Relaxed structures from a DFT study of Ge on Pb's site in PbSe (Fm-3m)

They can include metastable forms and reference structures, such as a clean host or a free molecule. Learned potentials proposed many of the starting structures, and made any amorphous part.

A periodic cell (GePb26Se27), relaxed in r2SCAN+rVV10:
54
Lattice="9.2109 0 -9.2109 0 9.2109 -9.2109 9.2109 9.2109 0" pbc="T T T"
Pb 12.335 12.322 -18.378
Ge 9.409 9.33 -18.2
Se 9.187 9.226 -15.593
Se 12.238 12.287 -15.401
Se 15.303 15.337 -15.414
Pb 6.225 9.224 -15.316
Pb 12.37 9.228 -15.276
Pb 9.276 12.326 -15.308
Pb 15.411 12.299 -15.307
Pb 12.34 15.367 -15.307
Se 9.153 6.115 -12.352
Se 6.054 9.2 -12.364
Se 12.207 9.201 -12.343
Se 9.155 12.259 -12.342
Se 15.297 12.261 -12.336
Se 12.22 15.337 -12.332
Pb 6.191 6.157 -12.241
Pb 12.323 6.157 -12.235
Pb 3.11 9.223 -12.203
Pb 9.275 9.217 -12.218
Pb 6.191 12.293 -12.24
Pb 12.335 12.296 -12.234
Pb 9.257 15.385 -12.219
Se 9.172 2.79 -9.252
Se 6.073 6.111 -9.269
Se 12.204 6.134 -9.264
Se 9.117 9.135 -9.31
Se 6.082 12.253 -9.269
Se 12.225 12.278 -9.258
Se 9.161 15.351 -9.264
Pb 6.215 3.054 -9.172
Pb 3.104 6.157 -9.166
Pb 9.257 6.169 -9.181
Se 2.83 9.222 -9.234
Pb 6.208 9.218 -9.156
Pb 12.386 9.23 -9.159
Se 15.287 9.196 -9.249
Pb 9.264 12.359 -9.175
Pb 6.218 15.385 -9.173
Se 6.096 3.057 -6.197
Se 3.02 6.137 -6.193
Se 9.163 6.136 -6.22
Se 6.084 9.2 -6.208
Se 12.234 9.215 -6.196
Se 9.165 12.281 -6.202
Pb 3.134 3.096 -6.097
Pb 0.058 6.152 -6.123
Pb 6.201 6.153 -6.103
Pb 9.281 9.233 -6.061
Se 9.176 9.201 -3.156
Se 3.012 3.058 -3.119
Se 6.084 6.128 -3.128
Pb 0.053 3.051 -3.015
Pb 6.251 9.22 -2.975

A periodic cell (GePb26Se27, charge +2), relaxed in r2SCAN+rVV10:
54
Lattice="9.2109 0 -9.2109 0 9.2109 -9.2109 9.2109 9.2109 0" pbc="T T T"
Se 8.633 9.209 -16.133
Se 12.248 12.266 -15.355
Pb 12.294 9.213 -15.307
Pb 15.31 12.349 -15.311
Se 15.308 15.35 -15.313
Pb 9.217 3.117 -12.314
Se 9.213 6.162 -12.327
Se 12.286 9.211 -12.286
Pb 15.296 9.209 -12.306
Se 9.214 12.262 -12.325
Pb 12.276 12.311 -12.279
Pb 9.212 15.313 -12.308
Se 12.286 15.371 -12.29
Pb 9.224 9.213 -12.209
Se 15.356 12.26 -12.247
Pb 15.35 15.295 -12.241
Se 6.16 9.208 -12.106
Se 9.292 2.934 -9.293
Pb 9.251 6.054 -9.264
Se 9.327 9.2 -9.327
Pb 9.256 12.38 -9.258
Se 9.286 15.46 -9.288
Pb 6.202 3.126 -9.161
Pb 12.311 3.112 -9.218
Se 6.201 6.12 -9.177
Se 12.32 6.159 -9.215
Se 3.107 9.213 -9.21
Pb 6.029 9.21 -9.217
Pb 12.207 9.208 -9.227
Se 6.203 12.299 -9.175
Se 12.327 12.262 -9.214
Pb 6.203 15.291 -9.167
Pb 12.299 15.311 -9.222
Se 16.145 9.207 -8.633
Pb 9.164 3.128 -6.206
Se 9.171 6.122 -6.203
Se 12.097 9.214 -6.157
Se 9.174 12.296 -6.202
Pb 9.156 15.298 -6.217
Pb 3.027 3.127 -6.143
Se 6.099 3.071 -6.1
Pb 6.093 6.075 -6.106
Pb 12.233 6.092 -6.148
Se 3.031 6.161 -6.145
Se 5.98 9.211 -5.989
Pb 9.21 9.216 -6.034
Pb 15.023 9.211 -5.817
Se 3.078 3.051 -3.078
Pb 3.062 6.112 -3.069
Se 9.209 9.215 -3.099
Pb 6.143 3.121 -3.026
Se 6.144 6.156 -3.041
Pb 12.243 9.211 -3.037
Ge 0.318 0.039 -0.327

A periodic cell (GePb26Se27), relaxed in r2SCAN+rVV10 with forces of up to 0.10 eV/Å left:
54
Lattice="9.2109 0 -9.2109 0 9.2109 -9.2109 9.2109 9.2109 0" pbc="T T T"
Se 9.259 9.201 -15.276
Se 12.35 12.262 -15.291
Se 15.423 15.337 -15.3
Pb 9.151 9.175 -12.367
Pb 12.23 12.241 -12.334
Pb 15.295 15.315 -12.339
Se 9.271 6.127 -12.209
Se 6.206 9.193 -12.225
Se 12.345 9.194 -12.206
Se 9.275 12.276 -12.204
Se 15.417 12.271 -12.225
Se 12.339 15.337 -12.217
Pb 9.166 6.029 -9.259
Pb 6.054 9.172 -9.273
Pb 12.206 9.178 -9.269
Pb 9.166 12.279 -9.258
Pb 15.317 12.253 -9.271
Pb 12.21 15.336 -9.262
Se 9.274 2.961 -9.157
Se 6.221 6.126 -9.155
Se 3.146 9.2 -9.171
Se 15.612 9.194 -9.184
Se 6.225 12.273 -9.154
Se 9.266 15.555 -9.168
Se 12.354 6.137 -9.149
Se 9.311 9.232 -9.114
Se 12.36 12.277 -9.147
Pb 9.162 3.012 -6.217
Pb 6.092 6.097 -6.199
Pb 12.231 6.1 -6.194
Pb 2.965 9.171 -6.245
Pb 9.158 9.179 -6.225
Pb 15.318 9.173 -6.228
Pb 6.09 12.239 -6.197
Pb 12.235 12.24 -6.188
Pb 9.162 15.344 -6.219
Se 6.215 3.056 -6.087
Se 3.139 6.131 -6.081
Se 9.28 6.139 -6.075
Se 6.223 9.193 -6.081
Se 12.378 9.193 -6.05
Se 9.281 12.277 -6.069
Pb 6.085 3.025 -3.127
Pb 3.013 6.098 -3.12
Pb 9.153 6.085 -3.119
Pb 6.061 9.167 -3.146
Pb 12.199 9.172 -3.108
Pb 9.151 12.26 -3.111
Se 3.128 3.056 -3.001
Se 6.204 6.115 -3.015
Se 9.241 9.197 -2.822
Ge 9.017 9.142 -0.198
Pb 6.095 6.085 -0.058
Pb 2.994 3.009 -0.05

A periodic cell (GePb63Se64), relaxed in r2SCAN+rVV10:
128
Lattice="-12.2813 0 12.2813 0 12.2813 12.2813 -12.2813 12.2813 0" pbc="T T T"
Pb -3.034 3.029 0.035
Pb -6.109 6.137 0.028
Pb -9.216 9.21 0.036
Se -12.243 12.29 2.879
Pb -6.108 3.065 3.102
Se -3.046 3.063 3.095
Pb -9.181 6.138 3.101
Se -6.116 6.135 3.098
Pb -3.039 6.135 3.101
Pb -12.246 9.208 3.066
Se -9.187 9.203 3.096
Pb -6.111 9.208 3.103
Pb -15.318 12.278 3.069
Pb -9.16 12.281 3.124
Se -15.329 12.274 6.149
Pb -9.183 3.063 6.175
Se -6.118 3.065 6.167
Pb -12.256 6.135 6.174
Se -9.187 6.134 6.166
Pb -6.105 6.141 6.179
Se -3.045 6.132 6.164
Pb -15.322 9.206 6.169
Se -12.258 9.208 6.153
Pb -9.183 9.206 6.172
Se -6.119 9.207 6.166
Pb -3.041 9.205 6.174
Pb -18.389 12.274 6.181
Pb -12.247 12.28 6.197
Se -9.205 12.275 6.16
Pb -6.103 12.275 6.184
Pb -15.322 15.345 6.173
Se -12.257 15.335 6.161
Pb -9.181 15.349 6.177
Pb -12.255 18.425 6.181
Pb -12.251 3.027 9.25
Se -9.191 3.062 9.237
Pb -15.324 6.129 9.242
Se -12.261 6.122 9.238
Pb -9.184 6.133 9.243
Se -6.121 6.132 9.24
Pb -18.4 9.207 9.245
Se -15.333 9.202 9.235
Pb -12.258 9.191 9.229
Se -9.194 9.201 9.234
Pb -6.112 9.204 9.244
Se -3.05 9.204 9.236
Se -18.42 12.274 9.24
Pb -15.337 12.271 9.233
Se -12.275 12.265 9.169
Pb -9.178 12.273 9.25
Se -6.129 12.274 9.231
Pb -18.394 15.344 9.244
Se -15.331 15.339 9.236
Se -9.193 15.343 9.237
Pb -6.112 15.348 9.247
Pb -12.257 15.351 9.244
Pb -15.325 18.417 9.241
Se -12.26 18.413 9.231
Pb -9.183 18.418 9.246
Pb -21.5 12.277 9.251
Pb -3.009 12.274 9.278
Pb -12.253 21.519 9.276
Se -12.242 2.863 12.324
Se -15.327 6.124 12.307
Pb -12.246 6.141 12.317
Se -9.2 6.128 12.308
Se -12.271 9.145 12.295
Se -18.412 9.209 12.31
Pb -15.336 9.192 12.309
Pb -9.177 9.209 12.312
Se -6.121 9.201 12.308
Se -21.688 12.29 12.324
Pb -18.374 12.281 12.321
Se -15.397 12.266 12.293
Pb -12.243 12.28 12.323
Se -9.232 12.268 12.299
Pb -6.052 12.279 12.32
Se -3.041 12.274 12.302
Se -18.405 15.336 12.309
Se -12.266 15.318 12.299
Pb -9.184 15.346 12.313
Se -6.118 15.342 12.309
Pb -21.45 15.364 12.319
Pb -15.321 15.353 12.31
Pb -18.384 18.427 12.31
Se -15.333 18.414 12.307
Se -9.194 18.419 12.308
Pb -12.249 18.479 12.315
Pb -15.288 21.521 12.314
Se -12.258 21.517 12.306
Ge -24.364 12.424 12.49
Se -12.267 12.269 15.333
Se -12.255 6.128 15.364
Se -15.33 9.203 15.372
Pb -12.252 9.209 15.388
Se -9.188 9.204 15.377
Se -18.406 12.277 15.363
Pb -15.316 12.275 15.392
Pb -9.177 12.276 15.389
Se -6.119 12.276 15.373
Se -21.465 15.349 15.38
Se -15.327 15.344 15.374
Pb -12.251 15.346 15.38
Se -9.188 15.344 15.377
Pb -24.525 15.365 15.397
Pb -18.388 15.351 15.386
Pb -21.459 18.422 15.385
Se -18.397 18.417 15.379
Pb -15.318 18.42 15.384
Se -12.256 18.419 15.37
Pb -18.388 21.493 15.385
Se -15.327 21.486 15.373
Se -12.258 9.2 18.445
Se -15.338 12.275 18.441
Se -9.195 12.275 18.447
Se -18.398 15.346 18.449
Se -12.257 15.341 18.448
Se -21.468 18.416 18.448
Se -15.327 18.415 18.446
Se -18.4 21.487 18.448
Pb -12.249 12.277 18.514
Pb -15.319 15.347 18.454
Pb -18.386 18.423 18.46
Pb -21.463 21.492 18.457
Se -12.267 12.271 21.523
Se -15.331 15.337 21.517
Se -18.402 18.415 21.521
Se -21.476 21.484 21.519

A periodic cell (GePb63Se64), relaxed in r2SCAN+rVV10:
128
Lattice="-12.2813 0 12.2813 0 12.2813 12.2813 -12.2813 12.2813 0" pbc="T T T"
Pb -0.036 3.023 3.011
Se -3.096 3.061 3.046
Se -6.168 6.134 3.045
Pb -3.101 6.128 3.04
Pb -6.181 9.206 3.039
Pb -9.282 12.273 3.009
Se -9.239 9.204 3.051
Se -12.299 12.274 3.053
Se -6.172 3.061 6.119
Pb -3.105 3.061 6.108
Se -9.245 6.135 6.122
Pb -6.179 6.13 6.11
Se -3.103 6.13 6.115
Pb -0.038 6.121 6.104
Se -12.314 9.204 6.119
Pb -9.251 9.208 6.11
Se -6.174 9.201 6.116
Pb -3.111 9.195 6.105
Se -15.37 12.272 6.121
Pb -12.314 12.274 6.058
Se -9.232 12.273 6.13
Pb -6.191 12.271 6.101
Se -12.314 15.345 6.119
Pb -9.253 15.337 6.109
Se -9.241 3.061 9.194
Pb -6.179 3.062 9.185
Se -12.313 6.13 9.199
Pb -9.246 6.13 9.189
Se -6.171 6.131 9.186
Pb -3.112 6.126 9.174
Se -15.377 9.208 9.191
Pb -12.316 9.207 9.185
Se -9.242 9.205 9.193
Pb -6.182 9.195 9.179
Se -3.099 9.203 9.188
Pb -0.039 9.191 9.184
Se -18.449 12.273 9.203
Pb -15.392 12.273 9.18
Se -12.298 12.278 9.236
Pb -9.255 12.275 9.173
Se -6.158 12.273 9.203
Pb -3.125 12.27 9.164
Se -15.378 15.34 9.191
Pb -12.315 15.34 9.177
Se -9.24 15.346 9.192
Pb -6.18 15.348 9.183
Se -12.312 18.42 9.201
Pb -9.244 18.415 9.188
Ge -0.204 12.193 12.083
Pb -3.103 9.191 12.248
Pb -12.326 12.274 12.249
Se -2.871 12.266 12.249
Se -12.307 2.982 12.262
Pb -9.276 3.024 12.255
Se -15.368 6.13 12.254
Pb -12.312 6.077 12.256
Se -9.233 6.127 12.261
Pb -6.183 6.122 12.252
Se -18.451 9.205 12.258
Pb -15.384 9.207 12.253
Se -12.303 9.202 12.265
Pb -9.245 9.186 12.26
Se -6.161 9.207 12.257
Se -21.517 12.274 12.273
Pb -18.514 12.274 12.258
Se -15.336 12.278 12.272
Se -9.161 12.28 12.286
Pb -6.184 12.274 12.252
Se -18.45 15.345 12.258
Pb -15.393 15.34 12.254
Se -6.156 15.344 12.257
Se -12.303 15.39 12.266
Pb -9.236 15.366 12.26
Se -15.367 18.42 12.255
Pb -12.314 18.44 12.254
Se -9.235 18.43 12.261
Pb -6.177 18.418 12.252
Se -12.315 21.656 12.253
Se -12.31 6.126 15.335
Pb -9.25 6.124 15.321
Se -15.38 9.203 15.326
Pb -12.314 9.185 15.324
Se -9.235 9.2 15.338
Pb -6.174 9.205 15.324
Se -18.444 12.273 15.341
Pb -15.401 12.273 15.316
Pb -9.23 12.275 15.346
Se -6.141 12.273 15.341
Pb -3.068 12.271 15.317
Se -21.52 15.346 15.334
Pb -18.464 15.338 15.319
Se -15.381 15.345 15.329
Pb -6.173 15.34 15.321
Pb -12.314 15.365 15.334
Se -9.234 15.352 15.339
Se -18.45 18.413 15.326
Pb -15.383 18.414 15.323
Se -12.31 18.429 15.332
Pb -9.249 18.422 15.323
Se -15.377 21.486 15.327
Pb -12.317 21.526 15.308
Se -12.292 12.277 15.41
Se -12.314 9.206 18.407
Pb -9.248 9.203 18.398
Se -15.371 12.272 18.411
Pb -12.324 12.272 18.385
Se -9.233 12.273 18.431
Pb -6.178 12.271 18.393
Se -18.455 15.342 18.398
Pb -15.39 15.346 18.389
Se -12.314 15.343 18.413
Pb -9.251 15.341 18.4
Se -21.526 18.413 18.402
Pb -18.46 18.411 18.391
Se -15.385 18.414 18.397
Pb -12.319 18.418 18.39
Se -18.453 21.482 18.4
Pb -15.388 21.48 18.39
Pb -9.254 12.271 21.506
Se -15.379 15.343 21.471
Pb -12.319 15.346 21.491
Se -18.452 18.415 21.467
Pb -15.392 18.415 21.457
Se -21.522 21.487 21.475
Pb -18.459 21.481 21.464
Se -12.32 12.266 21.698
Pb -15.36 15.345 24.531
Pb -21.542 21.525 24.535

A periodic cell (GePb26Se27), relaxed in r2SCAN+rVV10 with forces of up to 0.13 eV/Å left:
54
Lattice="9.2109 0 -9.2109 0 9.2109 -9.2109 9.2109 9.2109 0" pbc="T T T"
Se 9.204 9.213 -15.506
Se 12.288 12.276 -15.355
Pb 15.341 12.286 -15.353
Se 15.358 15.353 -15.356
Pb 6.137 6.143 -12.282
Se 9.213 6.144 -12.281
Pb 12.273 6.147 -12.285
Se 6.147 9.209 -12.279
Pb 9.209 9.214 -12.293
Se 12.277 9.21 -12.274
Se 9.212 12.268 -12.281
Pb 12.278 12.28 -12.287
Se 15.355 12.274 -12.284
Se 12.28 15.351 -12.28
Ge 9.131 0.066 -9.152
Se 9.209 2.821 -9.208
Pb 6.147 3.072 -9.209
Se 6.151 6.146 -9.213
Se 12.283 6.144 -9.211
Pb 9.207 6.153 -9.215
Se 2.984 9.211 -9.212
Pb 6.093 9.219 -9.214
Se 9.232 9.179 -9.225
Pb 12.277 9.213 -9.219
Se 15.523 9.217 -9.198
Se 6.148 12.269 -9.214
Pb 9.211 12.348 -9.221
Se 12.284 12.269 -9.211
Pb 6.161 15.365 -9.21
Pb 12.252 15.379 -9.218
Se 9.213 15.458 -9.211
Pb 9.203 3.067 -6.154
Pb 12.267 6.145 -6.152
Pb 3.06 9.212 -6.171
Pb 9.202 15.367 -6.169
Se 6.148 3.064 -6.144
Se 3.075 6.145 -6.144
Pb 6.131 6.141 -6.144
Se 9.216 6.149 -6.147
Se 6.147 9.21 -6.141
Pb 9.206 9.219 -6.101
Se 12.284 9.211 -6.143
Pb 15.349 9.212 -6.143
Se 9.216 12.272 -6.147
Pb 12.271 12.283 -6.147
Se 3.069 3.066 -3.067
Pb 6.137 3.071 -3.073
Se 6.146 6.142 -3.073
Pb 6.157 9.212 -3.069
Pb 12.255 9.211 -3.055
Pb 9.204 12.264 -3.062
Pb 9.206 6.169 -3.049
Se 9.212 9.213 -2.973
Pb 3.053 3.05 -0.006

A periodic cell (GePb26Se27), relaxed in HSE06:
54
Lattice="9.2109 0 -9.2109 0 9.2109 -9.2109 9.2109 9.2109 0" pbc="T T T"
Pb 12.341 12.316 -18.369
Ge 9.413 9.335 -18.217
Se 9.188 9.23 -15.615
Se 12.232 12.291 -15.403
Se 15.305 15.34 -15.416
Pb 6.211 9.229 -15.322
Pb 12.369 9.232 -15.282
Pb 9.278 12.324 -15.302
Pb 12.343 15.376 -15.301
Se 9.151 6.119 -12.358
Se 6.06 9.194 -12.36
Se 12.212 9.199 -12.328
Se 9.154 12.258 -12.346
Se 15.297 12.26 -12.336
Se 12.218 15.339 -12.333
Pb 6.195 6.153 -12.235
Pb 12.329 6.151 -12.236
Pb 3.101 9.228 -12.214
Pb 9.274 9.219 -12.223
Pb 6.193 12.288 -12.238
Pb 12.338 12.3 -12.232
Pb 9.266 15.389 -12.201
Se 6.067 6.116 -9.274
Se 12.211 6.134 -9.268
Se 9.103 9.124 -9.323
Se 15.289 9.194 -9.258
Se 6.079 12.252 -9.269
Se 12.223 12.282 -9.265
Se 9.155 15.34 -9.269
Se 9.177 2.786 -9.246
Pb 6.211 3.052 -9.162
Pb 3.096 6.16 -9.16
Pb 9.262 6.162 -9.173
Se 2.809 9.226 -9.238
Pb 6.203 9.22 -9.155
Pb 9.267 12.375 -9.169
Pb 6.235 15.384 -9.167
Pb 12.389 9.236 -9.144
Se 6.097 3.058 -6.204
Se 3.017 6.131 -6.197
Se 9.158 6.135 -6.216
Se 6.095 9.198 -6.214
Se 12.23 9.21 -6.198
Se 9.162 12.284 -6.203
Pb 3.136 3.084 -6.091
Pb 0.066 6.152 -6.128
Pb 6.2 6.153 -6.101
Pb 6.202 12.298 -6.095
Pb 9.288 9.235 -6.049
Se 9.165 9.197 -3.15
Se 3.01 3.058 -3.119
Se 6.083 6.13 -3.13
Pb 0.061 3.045 -3.014
Pb 6.254 9.221 -2.978

A periodic cell (GePb26Se27, charge +2), relaxed in HSE06:
54
Lattice="9.2109 0 -9.2109 0 9.2109 -9.2109 9.2109 9.2109 0" pbc="T T T"
Se 8.619 9.209 -16.148
Se 12.244 12.265 -15.356
Pb 12.231 15.293 -15.358
Pb 12.333 9.213 -15.297
Pb 15.303 12.358 -15.304
Se 15.308 15.354 -15.311
Pb 9.218 3.123 -12.307
Se 9.213 6.161 -12.33
Se 12.283 9.211 -12.283
Pb 15.285 9.21 -12.343
Se 9.214 12.261 -12.33
Pb 12.277 12.317 -12.281
Pb 9.213 15.309 -12.299
Se 12.287 15.376 -12.289
Pb 9.229 9.21 -12.18
Se 15.356 12.261 -12.243
Pb 15.348 15.286 -12.239
Se 6.161 9.208 -12.113
Se 9.295 2.915 -9.297
Pb 9.256 6.049 -9.267
Se 9.326 9.194 -9.325
Pb 9.259 12.391 -9.26
Se 9.286 15.459 -9.287
Pb 6.205 3.149 -9.153
Pb 12.303 3.118 -9.22
Se 6.205 6.122 -9.174
Se 12.327 6.16 -9.216
Se 3.108 9.213 -9.216
Pb 6.014 9.213 -9.236
Pb 12.179 9.21 -9.233
Se 6.205 12.297 -9.173
Se 12.332 12.262 -9.215
Pb 6.21 15.267 -9.16
Pb 12.289 15.306 -9.223
Se 16.159 9.205 -8.62
Pb 9.155 3.154 -6.21
Se 9.171 6.124 -6.206
Se 12.102 9.215 -6.158
Se 9.172 12.292 -6.205
Pb 9.148 15.274 -6.226
Pb 3.025 3.136 -6.142
Se 6.097 3.067 -6.098
Pb 6.088 6.065 -6.099
Se 3.029 6.161 -6.146
Se 5.989 9.21 -5.997
Pb 9.229 9.216 -6.019
Pb 15.03 9.213 -5.824
Se 3.079 3.046 -3.077
Pb 3.063 6.106 -3.071
Se 9.215 9.217 -3.101
Pb 6.141 3.131 -3.027
Se 6.145 6.157 -3.036
Pb 12.238 9.211 -3.033
Ge 0.31 0.054 -0.318

A periodic cell (GePb26Se27), relaxed in DD-RSH-CAM:
54
Lattice="9.2109 0 -9.2109 0 9.2109 -9.2109 9.2109 9.2109 0" pbc="T T T"
Pb 12.339 12.315 -18.371
Ge 9.41 9.329 -18.22
Se 9.189 9.23 -15.614
Se 12.234 12.291 -15.401
Se 15.307 15.34 -15.414
Pb 6.211 9.228 -15.322
Pb 12.366 9.232 -15.284
Pb 9.276 12.323 -15.304
Pb 12.341 15.376 -15.303
Se 9.153 6.119 -12.356
Se 6.061 9.195 -12.358
Se 12.215 9.2 -12.326
Se 9.156 12.259 -12.344
Se 15.299 12.26 -12.335
Se 12.22 15.339 -12.331
Pb 6.193 6.152 -12.236
Pb 12.328 6.151 -12.238
Pb 3.101 9.227 -12.214
Pb 9.271 9.219 -12.231
Pb 6.191 12.288 -12.24
Pb 12.336 12.3 -12.233
Pb 9.264 15.388 -12.204
Se 6.069 6.117 -9.272
Se 12.214 6.135 -9.266
Se 9.105 9.127 -9.321
Se 15.297 9.196 -9.255
Se 6.082 12.253 -9.268
Se 12.225 12.282 -9.263
Se 9.156 15.35 -9.267
Se 9.178 2.783 -9.245
Pb 6.21 3.054 -9.164
Pb 3.096 6.161 -9.162
Pb 9.26 6.152 -9.175
Se 2.809 9.226 -9.238
Pb 6.195 9.22 -9.157
Pb 9.265 12.372 -9.171
Pb 6.231 15.382 -9.168
Pb 12.385 9.236 -9.146
Se 6.099 3.058 -6.203
Se 3.019 6.132 -6.196
Se 9.16 6.136 -6.214
Se 6.098 9.199 -6.211
Se 12.233 9.211 -6.195
Se 9.164 12.284 -6.202
Pb 3.134 3.084 -6.093
Pb 0.063 6.154 -6.128
Pb 6.198 6.153 -6.103
Pb 9.285 9.235 -6.052
Pb 6.2 12.297 -6.097
Se 3.012 3.058 -3.117
Se 6.085 6.13 -3.128
Se 9.168 9.199 -3.143
Pb 0.059 3.047 -3.015
Pb 6.252 9.221 -2.98

A periodic cell (GePb26Se27, charge +2), relaxed in DD-RSH-CAM:
54
Lattice="9.2109 0 -9.2109 0 9.2109 -9.2109 9.2109 9.2109 0" pbc="T T T"
Se 8.621 9.21 -16.146
Se 12.244 12.264 -15.356
Pb 12.313 9.213 -15.298
Pb 15.305 12.353 -15.305
Se 15.308 15.354 -15.312
Pb 9.217 3.121 -12.309
Se 9.212 6.163 -12.331
Se 12.282 9.211 -12.282
Pb 15.285 9.21 -12.323
Se 9.214 12.259 -12.33
Pb 12.277 12.316 -12.281
Pb 9.213 15.312 -12.302
Se 12.287 15.378 -12.289
Pb 9.23 9.211 -12.196
Se 15.356 12.259 -12.242
Pb 15.348 15.29 -12.24
Se 6.164 9.207 -12.106
Se 9.294 2.911 -9.296
Pb 9.254 6.05 -9.265
Se 9.332 9.195 -9.332
Pb 9.258 12.388 -9.259
Se 9.286 15.466 -9.287
Pb 6.206 3.137 -9.155
Pb 12.305 3.116 -9.219
Se 6.202 6.122 -9.175
Se 12.326 6.162 -9.215
Se 3.109 9.213 -9.212
Pb 6.027 9.213 -9.221
Pb 12.194 9.21 -9.233
Se 6.204 12.297 -9.174
Se 12.333 12.26 -9.214
Pb 6.209 15.279 -9.162
Pb 12.291 15.308 -9.222
Se 16.157 9.204 -8.622
Pb 9.157 3.143 -6.21
Se 9.171 6.124 -6.204
Se 12.095 9.215 -6.161
Se 9.173 12.292 -6.203
Pb 9.149 15.286 -6.224
Pb 3.026 3.132 -6.142
Se 6.098 3.066 -6.099
Pb 6.089 6.071 -6.101
Pb 12.232 6.086 -6.147
Se 3.028 6.163 -6.146
Se 5.982 9.211 -5.99
Pb 9.213 9.216 -6.032
Pb 15.029 9.212 -5.823
Se 3.078 3.044 -3.077
Pb 3.063 6.107 -3.071
Se 9.211 9.217 -3.102
Pb 6.141 3.126 -3.027
Se 6.145 6.158 -3.037
Pb 12.242 9.211 -3.036
Ge 0.313 0.05 -0.321
